PBEsol+DMFT run on Mg3Mn2FePt6 in Cmmm (remark: not the ground state) finished: calculated bandgap energy = 0.0 eV
HSE06 run on Mg2ZnO3 in P4/nmm (remark: doubtful: it includes the strain energy of another functional's geometry) finished: formation energy = -2.4 eV atom⁻¹
HSE06+D3(BJ) run on rhombohedral arsenic (remark: without LO-TO splitting) finished: highest-frequency Γ mode without LO–TO splitting = 265 cm⁻¹ [experiment: highest zone-centre phonon = 256 cm⁻¹ (at room temperature, by Raman spectroscopy, on a single crystal)]
rVV10 run on trigonal Sn₃S₅Te in P31m finished: average electron effective mass = 0.34 m_0